Crystal & Space group & Theory & Atomic volume [Å3/atom] & experiment \\
\hline
thallium copper hafnium sulfide TlCuHfS$_3$ & Cmcm, no. 63 & DFT (r2SCAN) & 21.4 & - \\
tin niobium sulfide SnNbS$_2$ & P6$_3$/mmc, no. 194 & r2SCAN+rVV10 & 20.8 & volume 20.78 Å³/atom (diffraction) \\
BaAl2Si2O8 & P21/c & DFT (r2SCAN) & 14.4 & volume 14.35 Å³/atom (diffraction) \\
Ra-Pt-Tl-Bi compound Ra$_6$Pt$_2$TlBi & Amm2, no. 38 & r2SCAN+rVV10 & 43.8 & - \\